{"compound": "WNi3", "space_group": "Pmmn", "method": "TM", "volume [Å³/atom]": 11.6}
{"compound": "Sc3Ru2Zn4", "space_group": "C2/m", "method": "DFT-HSE06", "volume [Å³/atom]": 16.8}
{"compound": "Mg3Zn3Se4Te2", "space_group": "P3m1", "system": "on the lattice of Mg3Cd3Se4Te2", "method": "EV93", "mean electron mass [m_e]": 0.17}
{"compound": "Mg4Ta2Ni3Pd3", "space_group": "P4/mmm", "method": "DFT-r2SCAN", "bulk modulus [GPa]": 122}
{"compound": "NiPd2Sn4", "space_group": "Cm", "system": "-3% (010) biaxial strain", "method": "DFT-PBEsol", "volume [Å³/atom]": 18.9}
{"compound": "LaCoPdSb2", "space_group": "P4/nmm", "method": "vdW-DF2", "calculated band gap [eV]": 0.00}
{"compound": "Ba2SnBi2", "space_group": "Cmc21", "method": "DFT-HSE06", "calculated smallest direct gap [eV]": 0.597}
{"compound": "TiTa2Mo5", "space_group": "I4/mmm", "system": "+0.8% uniaxial strain along [110]", "method": "DFT-r2SCAN", "density of states within about 0.2 eV of the Fermi level [states/eV per atom]": 0.771, "energy relative to the unstrained cell [meV/atom]": 0.407, "uniaxial stress, positive in tension [GPa]": 1.279}
{"compound": "Au6Si", "space_group": "P4/mmm", "method": "DFT-PBEsol", "energy of formation [eV/atom]": -0.03}
{"compound": "NbAl8", "space_group": "I4/mmm", "method": "PET-OMat-S (machine-learned potential)", "remark": "without LO-TO splitting", "top optical phonon [cm-1]": 311}
{"compound": "KHf2PbO6", "space_group": "C2/c", "system": "lattice parameters set to KTi2PbO6 values", "method": "DFT-r2SCAN", "density of states within about 0.4 eV of the Fermi level [states/eV per atom]": 0.177}
{"compound": "IrIn2", "space_group": "Fddd", "system": "-1.5% uniaxial deformation along [100]", "method": "DFT-PBEsol", "volume [Å³/atom]": 19.5}
{"compound": "ordered CdS0.4Se0.6", "space_group": "I4/mmm", "system": "-2.4% uniaxial deformation along [001]", "method": "PET-OMat-S (machine-learned potential)", "energy relative to the unstrained cell [meV/atom]": 3.989, "uniaxial stress, positive in tension [GPa]": -2.407}
{"compound": "YF3", "space_group": "P63/mmc", "method": "BEEF-vdW", "remark": "doubtful", "mean electron mass [m_e]": 2.86}
{"compound": "HfTa4", "space_group": "Fmmm", "method": "SevenNet-0 (machine-learned potential)", "energy of formation [eV/atom]": 0.04}
{"compound": "ordered LuSc1.5Ga0.5N3", "space_group": "Pm", "method": "PET-OMAD-S (machine-learned potential)", "volume [Å³/atom]": 11.4}
{"compound": "CO2", "space_group": "C2/m", "experiment": "CO2 (Pa-3): volume 14.82 Å³/atom (150 K, diffraction)", "method": "DFT-r2SCAN", "volume [Å³/atom]": 10.1}
{"compound": "MnPtPd2", "space_group": "P4/mmm", "method": "WC", "remark": "doubtful: it includes the strain energy of another functional's geometry", "energy of formation [eV/atom]": -0.21}
{"compound": "YCoGa5", "space_group": "P4/mmm", "system": "+2.25% (001) biaxial strain", "method": "vdW-DF-cx", "density of states within about 0.2 eV of the Fermi level [states/eV per atom]": 0.296}
{"compound": "MgPb3Se2Te2", "space_group": "Cmm2", "method": "TASK", "onset of strong absorption (10 per μm) [eV]": 2.328, "reflectance at 589 nm [%]": 36.03, "refractive index at 589 nm": 3.990, "extinction coefficient at 589 nm": 0.226, "extinction coefficient at 193 nm": 1.550}
{"compound": "C10H10Br4N2Zn", "space_group": "P21/c", "system": "lattice parameters set to C10H10Cl4N2Zn values", "method": "CAM-B3LYP", "calculated smallest direct gap [eV]": 5.719}
{"compound": "Sr3ScPt4", "space_group": "P4/mmm", "method": "DFT-r2SCAN", "calculated band gap [eV]": 0.00}
{"compound": "La2NOCl", "space_group": "P3m1", "system": "lattice parameters set to Ac2NOCl values", "method": "DFT-HSE06", "calculated smallest direct gap [eV]": 3.490}
{"compound": "BiO2", "space_group": "C2/c", "system": "+3% (001) biaxial strain", "experiment": "unstrained BiO2 (C2/c): optical gap 2.0 eV (at an unstated temperature)", "method": "GW (G0W0 from r²SCAN)", "calculated band gap [eV]": 2.09}